Compound	Space group	System	Functional	Remark	Result	lab value
Zr4CdAlC2	P-6m2	-1.5% biaxial strain in the (0001) plane	DFT-LDA	-	density of electronic states g(E) within roughly 0.2 eV on either side of the Fermi level 0.599 states/eV per atom	-
Co2Ir	I4/mmm	on the lattice of Co2Cu	DFT (PBE)	-	mean ρ0 × λ over crystal directions 4.536 10⁻¹⁶ Ω m²; ab-plane ρ × λ 4.302 10⁻¹⁶ Ω m²; ρλ along the c-axis 5.090 10⁻¹⁶ Ω m²	-
ordered Rb0.5Na0.5PbCl3	#123	-	r2SCAN+rVV10	doubtful: it includes the strain energy of another functional's geometry	formation energy from the elements -1.56 eV/atom	-
Ba4Co2Sb2O9	#69	-	PBE+U	-	formation energy from the elements -2.15 eV/atom	-
LiNiI4	-	sheet	DFT-LDA	-	E_vac − EF 5.67 eV	-
CrPtTe4	#10	under 8 GPa	DFT (PBE)	-	density of electronic states g(E) within roughly 0.2 eV on either side of the Fermi level 0.326 states/eV per atom; spin polarisation of the electronic states near the Fermi level 8.27 %; highest spin magnetic moment among all atomic sites 3.235 Bohr magnetons	-
Mg3ZnCd2S3Se3	Cm	+3% uniaxial strain along [010]	DFT (r2SCAN)	-	distance from S to its farthest first-shell neighbor 2.599 angstrom; average strain perpendicular to the loading direction -1.063 %	-
Y2Sc5GaN8	P4/mmm	-	DFT (PBEsol)	-	lowest ω_opt(Γ) (< 0 if imaginary) -142.5 cm-1	-
Ta3WC4	#15	[100] axis strained uniaxially by +0.8%	DFT-LDA	-	distance from Ta to its farthest first-shell neighbor 2.233 angstrom; average strain perpendicular to the loading direction -0.211 %	-
ordered GeS0.5Se1.5	#5	biaxial ε∥ = -1%, (100) plane	DFT (PBE)	-	distance from Ge to its farthest first-shell neighbor 2.401 angstrom; out-of-plane strain normal to (100) 1.004 %	-
K2CdFeF6	P4/mmm	-	PBE+U	-	net spin moment 0.00 μB/atom	-
ordered Ga0.8In0.2N	#71	-	DFT (PBEsol)	-	calculated minimum direct energy gap 0.756 eV	Ga0.8In0.2N (alloy, P63mc): band gap 2.58 eV (film, 51 nm, band-edge photoluminescence peak)
ordered Ba0.5Sr0.5ZrO3	#123	biaxial ε∥ = -1.6%, (110) plane	MACE-MPA-0+D3(BJ) (machine-learned potential)	-	average volume per atom 14.6 Å3/atom	-
BaPd2As2	I4/mmm	started as C2/m	DFT (PBE)	-	average volume per atom 21.9 Å3/atom	-
ordered WS0.75Se1.25	#156	P3m1 atomic arrangement with 25% mixed pairs	DFT-LDA	doubtful: it includes the strain energy of another functional's geometry	relative energy taking the P3m1 atomic ordering with 30% unlike-species pairs as zero 3.339 meV/atom	-
LaAlO3	#74	-	DFT (r2SCAN)	-	calculated minimum direct energy gap 4.396 eV	LaAlO3 (R-3c): band gap 5.6 eV (single crystal, optical measurement)
MnFe2Co	P2/m	+2% biaxial strain in the (001) plane, other dimensions held	DFT (r2SCAN)	-	calculated energy gap 0.00 eV	-
ordered HgS0.4Se0.4Te0.2	#119	Imm2 atomic arrangement with 57% mixed pairs	DFT (PBE)	-	relative energy taking the Imm2 atomic ordering with 29% unlike-species pairs as zero -1.135 meV/atom	-
ordered Zr0.25Hf0.75Si	#25	under 3 GPa	DFT (PBE)	-	distance from Si to its farthest first-shell neighbor 3.088 angstrom; ΔV/V -3.071 %	-
ordered Ta0.2Nb0.8N	#8	biaxial ε∥ = +3%, (001) plane	DFT (PBEsol)	-	density of electronic states g(E) within roughly 0.2 eV on either side of the Fermi level 0.088 states/eV per atom; total energy per atom referenced to zero strain 39.88 meV/atom; mean biaxial stress (tension positive) 19.33 GPa	-
Fe3CoPt3Ni5	#25	biaxial ε∥ = +3%, (001) plane	PW91	-	density of electronic states g(E) within roughly 0.4 eV on either side of the Fermi level 0.886 states/eV per atom; spin polarisation of the electronic states near the Fermi level -53.76 %; highest spin magnetic moment among all atomic sites 2.998 Bohr magnetons	-
Ta2Nb4AsP5	#44	-	DFT-LDA	doubtful: it includes the strain energy of another functional's geometry	formation energy from the elements -1.00 eV/atom	-
ordered Mg0.25Zn0.75O	#160	-	DFT (PBEsol)	-	average volume per atom 11.9 Å3/atom	-
Ru2PtAg	#156	biaxial ε∥ = +3%, (0001) plane	DFT (r2SCAN)	-	average volume per atom 15.4 Å3/atom	-